Calculated properties

Q: What does HSE06 give for Zn6S2TeSe3 (space group P1)?
A: The computed bandgap is 2.5 eV.

Q: What does HSE06 give for LaSeF (space group P6_3mc)?
A: The computed bandgap is 3.6 eV.
In experiments on LaSeF (P4/nmm), the band gap is 2.2 eV.

Q: What does BEEF-vdW give for Zr6ScGa2N3 (space group C2/m)?
A: The computed bandgap is 0.0 eV.

Q: What does rev-vdW-DF2 give for Ti6C5 (space group C2/m)?
A: The computed bandgap is 0.0 eV.

Task: estimate the optB88-vdW result for Pt2Pd2Mg (space group Immm).
Answer: computed bandgap 0.0 eV

Task: estimate the SG4 result for La2CdCu (space group Pm) (with the lattice vectors of La2AuCu).
Answer: computed bandgap 0.0 eV

Task: estimate the HISS+SOC result for Mg3ZnS4 (space group R-3m).
Answer: computed bandgap 3.3 eV

Task: estimate the HISS+SOC result for LaScNi2Ga2 (space group P-3m1).
Answer: computed bandgap 0.0 eV

Task: estimate the HISS result for Zn2SiGeSb4 (space group I-4).
Answer: computed bandgap 1.0 eV

Q: What does HSE06 give for HfZr2TiN4 (space group Pmm2)?
A: The computed bandgap is 0.0 eV.

Task: estimate the PBEsol result for MgHg3Se2Te2 (space group P3m1) (under an applied pressure of 8 GPa).
Answer: computed bandgap 0.0 eV

Task: estimate the HSE06 result for HfZrCO (space group P4/mmm) (with the lattice vectors of HfZrCN).
Answer: computed bandgap 0.0 eV

Task: estimate the PBEsol result for greenockite (CdS) (uniaxial strain ∥ [1-100]: -2.25%).
Answer: computed bandgap 1.0 eV
Experimentally, unstrained CdS (P63mc) has a band gap of 2.4 eV (bulk).

Task: estimate the HISS result for RhGaS (space group Pmn2_1) (uniaxial strain ∥ [010]: -1%).
Answer: computed bandgap 1.0 eV

Task: estimate the HISS+SOC result for In2SnSe4 (space group C2/m).
Answer: computed bandgap 0.4 eV

Task: estimate the BEEF-vdW result for CaLiYIn (space group F-43m) (with the lattice vectors of CaLiScIn).
Answer: computed bandgap 0.0 eV

Q: What does LDA give for beta-cristobalite SiO2 (space group I-42d) (uniaxial strain ∥ [100]: +1%)?
A: The computed bandgap is 6.6 eV.
Measurements on unstrained SiO2 (quartz, P3121) find a band gap of 9.0 eV (approximate).

Q: What does HSE06 give for SrMg3Ge2 (space group Pn-3m)?
A: The computed bandgap is 0.5 eV.

Task: estimate the HSE06 result for Al4P3Sb (space group R3m) (-1.2% uniaxial strain along [0001]).
Answer: computed bandgap 0.7 eV

Q: What does HSE03 give for Au3Ag (space group Cmmm)?
A: The computed bandgap is 0.0 eV.

Q: What does evGW0@PBEsol give for 2H-MoTe2 (shear strain of +1.5% between the [1-100] and [0001] directions)?
A: The computed bandgap is 1.0 eV.
As measured, unstrained MoTe2 (P63/mmc) has a band gap of 1.0 eV (single crystal, resistivity versus temperature).

Q: What does HSE12s give for Fe2Ni2Al (space group R-3m)?
A: The computed bandgap is 0.0 eV.

Task: estimate the HSEsol result for NaAlSe2S (space group Cm) (with the lattice vectors of NaTlSe2S).
Answer: computed bandgap 1.1 eV

Q: What does MS0 give for ThSF2 (space group Pmmn)?
A: The computed bandgap is 3.1 eV.